Computed values

Ba2BiIrO6 (space group R-3) by DFT (r2SCAN) → cell volume per atom 15.3 A^3/atom
O2 Sc2 Se1 (space group P63/mmc) by hybrid DFT (HSE06) → calculated min. direct gap 2.81 eV
marcasite RuP2 by hybrid DFT (HSE06) → cell volume per atom 14.3 A^3/atom; vs observed: volume 14.42 Å³/atom (diffraction)
CrWO4 (space group Cmmm), (010) surface by DFT (r2SCAN) → surface energy per unit area 1.02 J/m2
half-Heusler TiPdSn (space group F-43m) by hybrid DFT (HSE06) → calculated min. direct gap 1.68 eV, crystal density 7.81 g/cm3, energy above the lowest-energy combination of other phases -64 meV/atom
Zr-Mo compound ZrMo7 (space group Im-3m) by DFT (r2SCAN) → bulk modulus B_0 243 GPa
Sc-Ru-Au compound Sc2RuAu (space group Fm-3m) by DFT (r2SCAN) → magnetic moment 0.00 Bohr magnetons per atom
As1 H1 O3 (space group P-1) by r²SCAN+rVV10 → magnetic moment 0.00 Bohr magnetons per atom